When RbBa3TaO6 (space group No. 167) is calculated with DFT (r2SCAN), the mean linear thermal expansion at 300 K in the full quasi-harmonic approximation by r2SCAN is 15.9 10⁻⁶/K and the share of the positive part of the expansion at 300 K that modes with a negative Grüneisen parameter cancel, by r2SCAN is 0.00 %.

We ran DFT (r2SCAN) on LiGaO2 (space group No. 122) and found that its mean linear thermal expansion at 300 K in the full quasi-harmonic approximation by r2SCAN is 9.4 10⁻⁶/K and its share of the positive part of the expansion at 300 K that modes with a negative Grüneisen parameter cancel, by r2SCAN is 5 %. Experimentally, LiGaO2 (Pna21) has a linear thermal expansion coefficient of 21.1 10⁻⁶/K (along b, 293 to 1423 K, high-temperature X-ray powder diffraction).

When Sc2MoSi2 (space group No. 127) is calculated with DFT (r2SCAN), the mean linear thermal expansion at 300 K in the full quasi-harmonic approximation by r2SCAN is 8.6 10⁻⁶/K, the share of the positive part of the expansion at 300 K that modes with a negative Grüneisen parameter cancel, by r2SCAN is 0.00 %, the lowest thermal expansion in any direction at 300 K by r2SCAN is 7.2 10⁻⁶/K and the highest thermal expansion in any direction at 300 K by r2SCAN is 10.5 10⁻⁶/K.

When YCo2Si2 (space group No. 139) is calculated with DFT (r2SCAN), the mean linear thermal expansion at 300 K in the full quasi-harmonic approximation by r2SCAN is 8.7 10⁻⁶/K, the share of the positive part of the expansion at 300 K that modes with a negative Grüneisen parameter cancel, by r2SCAN is 0.00 %, the lowest thermal expansion in any direction at 300 K by r2SCAN is 4.9 10⁻⁶/K and the highest thermal expansion in any direction at 300 K by r2SCAN is 10.1 10⁻⁶/K.

When Ta2Nb3V2B4C4 (space group No. 71) is calculated with DFT (r2SCAN), the mean linear thermal expansion at 300 K in the full quasi-harmonic approximation by r2SCAN is 5.4 10⁻⁶/K and the share of the positive part of the expansion at 300 K that modes with a negative Grüneisen parameter cancel, by r2SCAN is 0.00 %.

We ran DFT (r2SCAN) on Hf4In3C2 (space group P-6m2) and found that its mean linear thermal expansion at 300 K in the full quasi-harmonic approximation by r2SCAN is 7.7 10⁻⁶/K, its share of the positive part of the expansion at 300 K that modes with a negative Grüneisen parameter cancel, by r2SCAN is 1 %, its lowest thermal expansion in any direction at 300 K by r2SCAN is 7.2 10⁻⁶/K and its highest thermal expansion in any direction at 300 K by r2SCAN is 7.5 10⁻⁶/K.

When Mg3Ni3Al2 (space group No. 123) is calculated with DFT (r2SCAN), the mean linear thermal expansion at 300 K in the full quasi-harmonic approximation by r2SCAN is 18.8 10⁻⁶/K and the share of the positive part of the expansion at 300 K that modes with a negative Grüneisen parameter cancel, by r2SCAN is 0.00 %.